We ran r2SCAN+rVV10 on SrMgSn [Pnma] (remark: doubtful: it includes the strain energy of another functional's geometry) and found that its E_form is -0.67 eV per atom.
We ran PBEsol+D3 on Mg2AgInSe4 [I-42m] (remark: doubtful: it includes the strain energy of another functional's geometry) and found that its E_form is -0.79 eV per atom.
In experiments on TaPd3 (I4/mmm), the formation enthalpy is -144.4 kJ/mol (direct synthesis calorimetry at 1473 K). When TaPd3 [P63/mmc] is calculated with HSE06 hybrid DFT (remark: doubtful: it includes the strain energy of another functional's geometry), the E_form is -0.57 eV per atom.
When YScPt2 [Fm-3m] is calculated with PET-OMat-S (machine-learned potential), the E_form is -1.18 eV per atom.
When CsK2CdF5 [Immm] is calculated with DFT (PBEsol), the E_form is -2.56 eV per atom.
When BaIr2Sn2 [I4/mmm] is calculated with r2SCAN meta-GGA, the E_form is -0.48 eV per atom.
When RbBaHgBi [F-43m] is calculated with r2SCAN meta-GGA, the E_form is -0.73 eV per atom.
When Mn3Ge [Pm-3m] is calculated with PET-OMat-S (machine-learned potential), the E_form is -0.14 eV per atom.
We ran optB88-vdW on Ti2PdGe2 [P4/mbm] (remark: doubtful: it includes the strain energy of another functional's geometry) and found that its E_form is -0.50 eV per atom.
We ran DFT (PBEsol) on Ti2Ru3Ga [P-3m1] and found that its E_form is -0.68 eV per atom.
We ran mBEEF on CaZn2GaSi [I-4m2] (remark: doubtful: it includes the strain energy of another functional's geometry) and found that its E_form is -0.25 eV per atom.
We ran MACE-MPA-0 (machine-learned potential) on KPdH [Cmcm] and found that its E_form is -0.25 eV per atom.